Fe2MoO6 [R3m]
functional: HSE
theoretical bandgap: 3.42 eV

trigonal ZnMo2O5 (zinc molybdenum oxide) [P3m1]
functional: r²SCAN
ρ: 6.37 g/cc
energy above the convex hull of competing phases: 13 meV per atom
atomization energy per atom: 5.37 eV per atom

Ni2O(OH)2 [R-3m]
functional: r2SCAN+U+rVV10
theoretical direct gap Eg^dir: 3.71 eV

Ba2HfNbTe6 [P21/m]
functional: r2SCAN+rVV10
E_f: -1.24 eV per atom

monoclinic GeSi2Se6 [P21/c]
functional: r2SCAN+rVV10
ρ: 4.12 g/cc
energy above the convex hull of competing phases: 3 meV per atom
atomization energy per atom: 3.76 eV per atom

rhombohedral Mn2ZnC (manganese zinc carbide) [R-3m]
functional: r²SCAN
cell volume per atom: 11.3 Å³/atom

orthorhombic Sc3RuC4 (scandium ruthenium carbide) [Immm]
functional: r²SCAN
ρ: 5.13 g/cc
energy above the convex hull of competing phases: -93 meV per atom
atomization energy per atom: 6.69 eV per atom
D(EF): 0.32 per eV per atom

Co2MnSi [P4/mmm]
functional: r²SCAN
E_f: -0.41 eV per atom
lab value: Co2MnSi (Fm-3m): formation enthalpy = -169.6 kJ/mol (powder, 298 K, high-temperature direct synthesis calorimetry)